Computed values

DFT-r2SCAN predicts that MgCO3 (Pnma) has a volume of 10 Å³/atom. Measurements on MgCO3 (R-3c) find a volume of 9.29 Å³/atom (diffraction). DFT-PBE predicts that Sr3Fe2O5Br2 (I4/mmm) has a formation energy of -2.1 eV/atom. DFT-r2SCAN gives monoclinic Na2YSbS4 (P2/m) a formation energy of -1.5 eV/atom. DFT-PBE gives rhombohedral sodium thioantimonate (R3c) a net magnetic moment of 0.0 μB/atom. DFT-r2SCAN gives hexagonal Hf3Ta2Ge3C (P63/mcm) a formation energy of -0.8 eV/atom. DFT-r2SCAN gives TiV4Al2C3 (R-3m) a formation energy of -0.7 eV/atom. r2SCAN+U predicts that Ba7Mn2O9 (P-1) has a formation energy of -2.5 eV/atom. r2SCAN+rVV10 predicts that LiPdRhI6 (Fdd2) has a formation energy of -0.5 eV/atom. DFT-r2SCAN predicts that monoclinic Fe2IrTcO8 (P2) has a volume of 10 Å³/atom. DFT-PBE gives hexagonal Mn2NbN2H (P63/mmc) a formation energy of -0.4 eV/atom. DFT-HSE06 gives tetragonal Na2LiBe2F7 (P-421m) a volume of 12 Å³/atom. Measurements on it find a volume of 11.63 Å³/atom (diffraction). r2SCAN+U gives hexagonal vanadium(III) fluoride (P6/mmm) a computed least direct gap of 1.38 eV. DFT-r2SCAN predicts that tetragonal scandium niobate (I-4m2) has a computed band gap of 2.5 eV. In experiments on ScNbO4 (monoclinic wolframite-type, P2/c), the band gap is 4.8 eV (powder, UV-vis diffuse reflectance). DFT-r2SCAN gives Ni6GaSe2 (I4mm) (remark: the magnetic order is undecided) a net magnetic moment of 0.0 μB/atom. DFT-r2SCAN predicts that NaGe2VO6 (C2/c) has a density of 4.53 g/cm³, an energy above competing phases of -3 meV/atom and a cohesive energy of 5.15 eV/atom. DFT-r2SCAN predicts that cubic SrPd3H (Pm-3m) has a formation energy of -0.4 eV/atom. DFT-r2SCAN predicts that rhombohedral BeCoO3 (R3m) has a net magnetic moment of 0.2 μB/atom. r2SCAN+rVV10 gives cubic perovskite barium zirconium sulfide a formation energy of -2.1 eV/atom. DFT-PBEsol predicts that cubic CoRhZn2 (Fm-3m) has a largest atomic moment of 1.00 μB, a magnetisation of 0.00 T, a size of the spin polarisation at Fermi level of 0.0 % and a lead of parallel spins over the best other order of -6 meV per magnetic atom. r2SCAN+rVV10 predicts that Y8Ge3I8 (R-3m) has a density of 5.10 g/cm³, an energy above competing phases of 37 meV/atom, a cohesive energy of 4.43 eV/atom and a states at Fermi level of 0.44 per eV per atom. DFT-r2SCAN gives rhombohedral Cu3ZnO4(AsO4) (R3m) a computed least direct gap of 0.60 eV. r2SCAN+rVV10 predicts that BaNi3P (I4mm) has a formation energy of -0.3 eV/atom. DFT-PBE gives monoclinic Ni2Hf2Ta3O13 (Pm) a net magnetic moment of 0.0 μB/atom. GW (G0W0 from r2SCAN) gives monoclinic indium sulfide bromide (P21/c) a computed band gap of 3.8 eV.